When AlKSb<sub>4</sub> [Pnma, #62] is calculated with r2SCAN+rVV10, the E<sub>form</sub> is -0.30 eV atom⁻¹.
When MoBO3 [R-3c] is calculated with r2SCANh, the E<sub>form</sub> is -2.23 eV atom⁻¹.
When the Pr-Cu-Sn compound Pr2CuSn4 [Pnma] is calculated with r2SCAN, for the best-conducting or the mean polarisation, the lowest plasmon energy for the electric field along the most conductive direction or averaged over directions is 13.32 eV.
We ran r2SCAN+rVV10 on the (201) surface of NF3 [P213] and found that its surface energy γ is 0.06 J m⁻².
When MgHg2CdTe4 [I-42m] is calculated with HSE06 hybrid DFT, the calculated bandgap is 1.11 eV.
When RuAs<sub>4</sub> [C2/c, #15] (wavelength: 980, thickness: 1000, diameter: 20, bias: 1, gap: HSE06, bands: hse06) is calculated with HSE06, with r2SCAN's spin-orbit correction, the calculated photodiode E<sub>g</sub> is 0.88 eV.
We ran r2SCAN+rVV10 on NaAgGaAlO4 [P2/m] and found that its mass per unit volume is 5.74 g/cc, its formation energy with respect to competing phases is 12 meV/atom and its cohesive energy of the solid is 4.96 eV atom⁻¹.
When Ga<sub>11</sub>Cd<sub>3</sub>Ag<sub>3</sub>Te<sub>20</sub> [R3, #146] (temperature: 300) is calculated with Boltzmann equation in PET-MAD, on a structure that the potential relaxed and DFT didn't, the ratio of coherences' conductivity κ<sub>C</sub> to total lattice thermal conductivity at room temperature (Boltzmann equation, machine-learned force field) is 32.02 %, the Γ<sub>4ph</sub>/Γ<sub>total</sub> of heat-carrying modes (300 K, BTE, ML potential) is 22.4 %, the cutoff MFP giving half of the total lattice thermal conductivity at room temperature by the BTE with a machine-learned force field is 51.8 nm, the lattice contribution to the a-axis thermal conductivity at room temperature (MLFF + BTE) is 0.35 W/m-K, the κ<sub>lat</sub> along the b axis at room temperature from the phonon Boltzmann equation with a machine-learned potential is 0.35 W/m-K and the c-axis lattice thermal conductivity at room temperature from the Boltzmann transport equation with a machine-learned potential is 0.40 W/m-K.
When ZnAsP [Pna21] is calculated with r2SCANh, the calculated bandgap is 2.06 eV.
We ran r2SCAN meta-GGA on AgO [P6<sub>2</sub>22, #180] and found that its E<sub>form</sub> is -0.13 eV atom⁻¹. In the lab, AgO (P21/c) shows a formation enthalpy of -3 kcal/mol (298 K).
When Tl3TaS2 [R3m] is calculated with r2SCAN+rVV10, the volume per atom is 23.9 Å3/atom.
We ran r2SCAN meta-GGA on Be<sub>4</sub>AgCu<sub>5</sub> [P4/m, #83] and found that its magnetic moment is 0.00 μB per atom.
We ran r2SCAN meta-GGA on the (101) facet of Bi<sub>2</sub>Ba<sub>2</sub>KO<sub>7</sub> [I4/mmm, #139] and found that its E<sub>vac</sub> − E<sub>F</sub> is 3.50 eV.
When MgBiBS<sub>4</sub> [P4/nbm, #125] is calculated with a learned potential, harmonic, on a structure that the potential relaxed and DFT didn't, the wavenumber of the lowest-lying q = 0 optical phonon computed with an ML potential (negative for an unstable mode) is 26 1/cm, the ω<sub>max</sub>(Γ) (MLIP, no LO-TO splitting) is 618 1/cm, the phonon ω<sub>min</sub> over cell-doubling q (ML potential, < 0 if imaginary) is -29 1/cm, the largest imaginary phonon frequency from a machine-learning potential (given as negative, 0 if none) is -29 1/cm and the upper limit of the phonon spectrum predicted by an ML potential is 627 1/cm.
When Rh<sub>5</sub>Si<sub>3</sub> [Pbam, #55] is calculated with DFT (PBEsol), the E<sub>form</sub> is -0.81 eV atom⁻¹.
We ran r2SCAN+rVV10, at 300 K with vibrations on NiS<sub>2</sub> [P-3m1, #164] and found that its mean atomic volume at room temperature (r²SCAN, lattice vibrations included) is 15.77 Å3/atom. As measured, NiS2 (Pa-3) has a volume of 15.33 Å³/atom (diffraction).